Calculated properties

With r2SCAN+D4, we obtain for trigonal Ba2SeH2 (P-3m1, #164) (under 4 GPa pressure) (remark: without LO-TO splitting) an ω_max(Γ) of 835 1/cm. Calculations on cubic NbPtCu4 intermetallic (F-43m, #216) (-1.6% isotropic strain within the (110) plane) with PBEsol (remark: without LO-TO splitting) yield an ω_max(Γ) of 402 1/cm. Calculations on MgIn2GeN4 (I-42m) with PBEsol (remark: without LO-TO splitting) yield an ω_max(Γ) of 677 1/cm. With PET-OMat-S+D3(BJ) (machine-learned potential), we obtain for rhombohedral CsLaTe2 (cesium lanthanum telluride) (R3m, #160) (remark: without LO-TO splitting) an ω_max(Γ) of 141 1/cm. With r2SCAN, we obtain for AlBNP (P3m1) (-3% uniaxial strain along [1-100]) (remark: without LO-TO splitting) an ω_max(Γ) of 846 1/cm. Calculations on KLuO2 (R-3m) with SevenNet-l3i5 (machine-learned potential) (remark: without LO-TO splitting) yield an ω_max(Γ) of 496 1/cm. With PBEsol, we obtain for cubic InHgF3 (indium mercury fluoride) (Pm-3m, #221) (remark: without LO-TO splitting) an ω_max(Γ) of 395 1/cm. With r2SCAN, we obtain for tetragonal Pb2CrO4 (lead chromium oxide) (I4/mmm, #139) (remark: without LO-TO splitting) an ω_max(Γ) of 526 1/cm. Calculations on rhombohedral graphite (C) (R-3m, #166) (under 4 GPa pressure) with r2SCAN+rVV10 (remark: without LO-TO splitting) yield an ω_max(Γ) of 1602 1/cm. Measurements on C (diamond, Fd-3m) at ambient pressure find a highest zone-centre phonon of 1332 cm⁻¹ (single crystal, Raman). With PBEsol, we obtain for monoclinic Nb6C5 (remark: without LO-TO splitting) an ω_max(Γ) of 708 1/cm. With PBEsol, we obtain for BaCuP (P63/mmc) (remark: without LO-TO splitting) an ω_max(Γ) of 246 1/cm. With HSE06, we obtain for NbRh3 (Pm-3m) (-1% biaxial strain in the (111) plane) (remark: without LO-TO splitting) an ω_max(Γ) of 252 1/cm. Calculations on tetragonal Cd6S3Se2Te (P-4m2, #115) with PET-OMat-S (machine-learned potential) (remark: without LO-TO splitting) yield an ω_max(Γ) of 256 1/cm. Calculations on orthorhombic TaV2C2 (tantalum vanadium carbide) (Immm, #71) with PBEsol (remark: without LO-TO splitting) yield an ω_max(Γ) of 727 1/cm. Calculations on trigonal ordered Ga0.625In0.375Sb (P3m1, #156) with r2SCAN (remark: without LO-TO splitting) yield an ω_max(Γ) of 214 1/cm. Calculations on cubic LiInC (lithium indium carbide) (F-43m, #216) with PBEsol (remark: without LO-TO splitting) yield an ω_max(Γ) of 411 1/cm. With AM05, we obtain for chalcopyrite AgGaS2 (remark: without LO-TO splitting) an ω_max(Γ) of 346 1/cm. Experimentally, AgGaS2 (I-42d) has a highest zone-centre phonon of 368 cm⁻¹ (a transverse E mode). Calculations on TaMoSi3C5 (R3m) with PET-OMat-S (machine-learned potential) (remark: without LO-TO splitting) yield an ω_max(Γ) of 775 1/cm. Calculations on tetragonal Mg2AgInSe4 (magnesium silver indium selenide) (I-42m, #121) ((100) in-plane biaxial strain of +1.5%, no out-of-plane cell relaxation) with PBEsol (remark: without LO-TO splitting) yield an ω_max(Γ) of 266 1/cm. Calculations on PtSSe (R-3m) (+1.8% shear strain between [1-100] and [0001]) with r2SCAN+D3(BJ) (remark: without LO-TO splitting) yield an ω_max(Γ) of 336 1/cm. With PBEsol, we obtain for Al5As3Sb2 (Imm2) (+3% biaxial strain in the (001) plane) (remark: without LO-TO splitting) an ω_max(Γ) of 337 1/cm. With PET-OMAD-S (machine-learned potential), we obtain for Pd2AuZn3 (P4/mmm) (remark: without LO-TO splitting) an ω_max(Γ) of 204 1/cm. Calculations on SrAl2S4 (I422) (-1.6% biaxial strain in the (110) plane) with r2SCAN (remark: without LO-TO splitting) yield an ω_max(Γ) of 531 1/cm. With r2SCAN, we obtain for orthorhombic BaSrCuSb2 (barium strontium copper antimonide) (Cmc21, #36) (remark: without LO-TO splitting) an ω_max(Γ) of 158 1/cm. With r2SCAN, we obtain for tetragonal Ga2S2Se (I41md, #109) (remark: without LO-TO splitting) an ω_max(Γ) of 395 1/cm. With PBEsol, we obtain for tetragonal ordered InAs0.8Sb0.2 (I-4, #82) (remark: without LO-TO splitting) an ω_max(Γ) of 218 1/cm. Calculations on β-CuI (P-3m1, #164) with PET-MAD-S 1.6+D3(BJ) (machine-learned potential) (remark: without LO-TO splitting) yield an ω_max(Γ) of 171 1/cm. In the lab, CuI (zinc blende (gamma), F-43m) shows a highest zone-centre phonon of 133.3 cm⁻¹ (single crystal, 10 K, first-order Raman scattering). With PBEsol, we obtain for Zr2CuZn (P4/mmm) (on the lattice of Zr2AuZn) (remark: without LO-TO splitting) an ω_max(Γ) of 156 1/cm. Calculations on tetragonal AgInSn2 intermetallic (P4/mmm, #123) with HISS (remark: without LO-TO splitting) yield an ω_max(Γ) of 106 1/cm. With r2SCAN, we obtain for CrMo2Ir6Zn3 (Cmmm) (remark: without LO-TO splitting) an ω_max(Γ) of 262 1/cm. Calculations on LaAlSeS (Pm) (+1.6% biaxial strain in the (001) plane, other dimensions held) with PET-OMAD-S (machine-learned potential) (remark: without LO-TO splitting) yield an ω_max(Γ) of 287 1/cm. With r2SCAN, we obtain for monoclinic ZnGa2SeS3 (Cm, #8) (remark: without LO-TO splitting) an ω_max(Γ) of 352 1/cm.